{"formula": "triclinic Ag₂RhO₂(AsO₄)", "sg": "P-1", "xc": "DFT (r2SCAN)", "volume [Å^3/atom]": 13.0}
{"formula": "tetragonal rubidium strontium osmium oxide (Rb₂SrOs₂O₇)", "sg": "I4/mmm", "xc": "DFT (r2SCAN)", "volume [Å^3/atom]": 14.2}
{"formula": "tetragonal intermetallic Y₃Au₇In₂", "sg": "I4/mmm", "xc": "DFT (r2SCAN)", "bulk modulus B0 [GPa]": 105}
{"formula": "monoclinic SbCl₃F₆", "sg": "P2/c", "xc": "r2SCAN+D4", "net spin moment [Bohr magnetons per atom]": 0.00}
{"formula": "Cd2TeSe", "sg": "R3m", "xc": "r2SCAN+rVV10", "volume [Å^3/atom]": 31.4}
{"formula": "triclinic lutetium platinum iodide (Lu₆PtI₁₀)", "sg": "P-1", "xc": "r2SCAN+rVV10", "volume [Å^3/atom]": 35.2}
{"formula": "tetragonal silver(II) fluoride (AgF₂)", "sg": "I4/mcm", "xc": "DFT (r2SCAN)", "volume [Å^3/atom]": 13.8, "expt.": "AgF2 (Pbca): volume = 13.59 Å³/atom (diffraction)"}
{"formula": "trigonal sodium manganese fluoride (NaMn₂F₆)", "sg": "P-31c", "xc": "DFT (PBE)", "largest local moment [μB]": 3.80, "saturation magnetisation μ_0M_s [T]": 0.92, "magnitude of the spin polarisation P at the Fermi energy [%]": 100, "ferromagnetic stabilization energy relative to the lowest competing magnetic order [meV per magnetic atom]": 18}
{"formula": "cubic intermetallic Au₄Al", "sg": "Im-3m", "xc": "DFT (r2SCAN)", "calculated density [g/cm³]": 13.73, "energy above the convex hull of competing phases [meV atom⁻¹]": 182, "E_coh per atom [eV per atom]": 3.49, "electronic DOS g(EF) [per eV per atom]": 0.55, "expt.": "Au4Al (cubic): density = 16.38 g/cm³ (X-ray density from lattice constant)"}
{"formula": "orthorhombic intermetallic CeRuZn", "sg": "Pnma", "xc": "DFT (r2SCAN)", "calculated density [g/cm³]": 9.05, "energy above the convex hull of competing phases [meV atom⁻¹]": 77, "E_coh per atom [eV per atom]": 4.33, "electronic DOS g(EF) [per eV per atom]": 0.57}
{"formula": "orthorhombic lead titanium technetium oxide (Pb₂TiTcO₆)", "sg": "Pnc2", "xc": "r2SCAN+U", "volume [Å^3/atom]": 12.6}
{"formula": "rhombohedral rubidium manganese chromium chloride (RbMnCrCl₆)", "sg": "R3", "xc": "DFT (PBE)", "volume [Å^3/atom]": 25.8}
{"formula": "GdBiCuO4", "sg": "Cmcm", "xc": "DFT (r2SCAN)", "volume [Å^3/atom]": 13.2}
{"formula": "RbKO", "sg": "P-43m", "xc": "hybrid DFT (HSE06)", "calculated bandgap energy [eV]": 2.88}
{"formula": "tetragonal yttrium titanium germanide (YTi₃Ge)", "sg": "P4/nmm", "xc": "optB86b-vdW", "volume [Å^3/atom]": 19.2}
{"formula": "tetragonal lutetium oxyfluoride (LuOF)", "sg": "P4₂/mmc", "xc": "r2SCAN+rVV10", "net spin moment [Bohr magnetons per atom]": 0.00}